LDA run on orthorhombic Ba2ZrTiO6 in Amm2, orthorhombic, under uniaxial strain of +1% in the [100] direction, other dimensions fixed (remark: doubtful) finished: directionally averaged hole effective mass (harmonic mean) = 1.385 m₀
PBE run on rhombohedral Li7TiO6 in R3, rhombohedral finished: average DOS within approximately ±0.4 eV of the Fermi level = 0.369 states/eV per atom
PBEsol run on rhombohedral InGaZnO4 in R3m, rhombohedral, (0001) biaxial strain, ε = +1% finished: lattice constant a = 3.351 Å, c-axis length = 25.55 Å, mass per unit volume = 6.295 g/cc, mean NN distance = 1.989 Å, minimum first-shell coordination distance d_min of Zn = 1.974 Å, maximum first-shell bond length around zinc = 2.006 Å [observed: InGaZnO4 (amorphous): density = 5.9 g/cm³ (film, X-ray reflectivity)]
HSE06@PBE run on 3R-WS2 in R3m, rhombohedral, at p = 3 GPa finished: calculated Eg (direct) = 2.539 eV [observed: WS2 (3R, R3m) at ambient pressure: smallest direct gap = 2.06 eV (77 K, A exciton transition energy, exciton binding not added)]
r2SCAN run on LaYGa2O6 in P4/mmm (remark: doubtful: it includes the strain energy of another functional's geometry) finished: formation energy = -2.87 eV atom⁻¹
PBE run on trigonal Hf3W3Ti2C4 in P3m1, trigonal finished: average DOS within approximately ±0.4 eV of the Fermi level = 0.719 states/eV per atom
PBE run on trigonal MgCu2SiO4 in P-3m1, trigonal, at p = 6 GPa finished: V/N = 10.5 Å3/atom
r2SCAN+D3(BJ) run on trigonal SnO2 in P3121, trigonal, under biaxial strain of +1% in the (10-10) plane, other dimensions fixed finished: E_strain = 0.391 meV atom⁻¹, average of the two in-plane principal stresses (tension taken as positive) = 0.393 GPa
optB88-vdW run on hexagonal BeSiAs2 in P-6m2, hexagonal finished: V/N = 18.8 Å3/atom
r2SCAN run on trigonal Ru3Co2Ni in P-3m1, trigonal, constrained to the Fe3Co2Ni lattice finished: average DOS within approximately ±0.2 eV of the Fermi level = 0.836 states/eV per atom, spin polarisation near the Fermi level = 13.05 %, maximum local spin moment = 1.899 Bohr magnetons
HSE06@PBE run on monoclinic BaLaBiCl8 in C2, monoclinic, uniaxially strained by +1% along [010] finished: calculated bandgap = 4.45 eV
PBEsol run on Cs2AgSbCl6 double perovskite in Fm-3m, +3.6% shear strain between [110] and [001] (remark: doubtful) finished: directionally averaged hole effective mass (harmonic mean) = 0.365 m₀
MACE-MPA-0 (machine-learned potential) run on monoclinic TaNbW2 in P2/m, monoclinic, uniaxially strained by -1.5% along [010] finished: E_strain = 2.877 meV atom⁻¹, applied uniaxial stress (σ > 0 for tension) = -3.579 GPa
r2SCAN run on trigonal Ga3AlP4 in P3m1, trigonal finished: lowest zone-centre optic mode frequency (negative when imaginary) = 73.74 cm-1
PBE run on Ta5Si3 in P63/mcm, on the lattice of Mo5Si3 (remark: doubtful: the average over energy may be far from the value at the Fermi level itself, and can even change the other way) finished: average DOS within approximately ±0.4 eV of the Fermi level = 0.581 states/eV per atom
GFN1-xTB (tight binding) run on hexagonal CoSi in P63/mmc, hexagonal finished: total-energy difference E − E_P213 = -4.09 meV atom⁻¹
PBE run on trigonal HfZr2CN2 in P3m1, trigonal, at p = 6 GPa finished: V/N = 12.0 Å3/atom
PBEsol run on thenardite (Na2SO4) in Fddd, orthorhombic, (001) biaxial strain, ε = +1.5% (remark: doubtful) finished: directionally averaged hole effective mass (harmonic mean) = 5.868 m₀
r2SCAN run on HfTiO4 in P-4m2, at 3 GPa finished: change in cell volume = -1.550 %
r2SCAN run on CrB-type SrSi in Cmcm finished: average DOS within approximately ±0.2 eV of the Fermi level = 0.298 states/eV per atom
PBE run on Sn2SiGeSe8, sheet, +2.4% biaxial strain in its plane (remark: doubtful: the gap is so narrow that the bands may be inverted) finished: electron effective mass = 0.55 m₀
PBE run on orthorhombic CaSrTi2O6 in Pmm2, orthorhombic finished: V/N = 12.3 Å3/atom
PBEsol run on tetragonal Sc6GaAlC2 in P4/mmm, tetragonal finished: lattice constant a = 4.451 Å, c-axis length = 8.903 Å, mass per unit volume = 3.676 g/cc, mean NN distance = 2.407 Å
rev-vdW-DF2 run on 2H-WSe2 finished: elastic stiffness coefficient c13 = 11.65 GPa, elastic stiffness coefficient c33 = 49.31 GPa, elastic stiffness coefficient c44 = 15.05 GPa, Poisson's ratio νH in the Hill approximation = 0.213 [observed: WSe2 (2H, P63/mmc): C33 = 52.1 GPa (few layers, 300 K, Raman spectroscopy with linear chain analysis), C44 = 18.6 GPa (few layers, 300 K, Raman spectroscopy with linear chain analysis)]
MACE-MPA-0 (machine-learned potential) run on cubic BaSnO3 in Pm-3m finished: Hill-averaged shear modulus GH = 83.01 GPa, Young's modulus (Voigt–Reuss–Hill average) = 206.1 GPa, elastic stiffness coefficient c11 = 246.6 GPa, elastic stiffness coefficient c12 = 76.04 GPa, elastic stiffness coefficient c44 = 81.51 GPa, Poisson's ratio νH in the Hill approximation = 0.241 [observed: shear modulus = 99.9 GPa (ceramic, 298 K, 95% dense), Young's modulus = 244 GPa (ceramic, 298 K, 95% dense), Poisson's ratio = 0.22 (ceramic, 298 K, 95% dense, derived from measured E and G)]
PET-OMat-S (machine-learned potential) run on monoclinic Al4AsSb3 in Cm, monoclinic, (010) biaxial strain, ε = -1.5% finished: V/N = 27.8 Å3/atom
GW (G0W0@PBE) run on tetragonal PbSrHf2O6 in P4/mmm, tetragonal, at p = 12 GPa finished: calculated bandgap = 4.25 eV
PBEsol run on cubic CuW3 in Fm-3m, cubic finished: V/N = 14.8 Å3/atom
MACE-MPA-0 (machine-learned potential) run on orthorhombic SnSi3Se8 in Pmmm, orthorhombic finished: V/N = 24.1 Å3/atom
PBEsol run on cubic BeCu2 in Fd-3m, cubic finished: lowest zone-centre optic mode frequency (negative when imaginary) = -132.6 cm-1
LDA run on hexagonal SiO2 in P6222, hexagonal (remark: doubtful: it includes the strain energy of another functional's geometry) finished: formation energy = -3.15 eV atom⁻¹ [observed: SiO2 (low quartz (α-quartz), P3121): formation enthalpy = -910.9 kJ/mol (298 K)]
PBE run on GeSc2Se2Te2 in Imm2 finished: calculated bandgap = 0.38 eV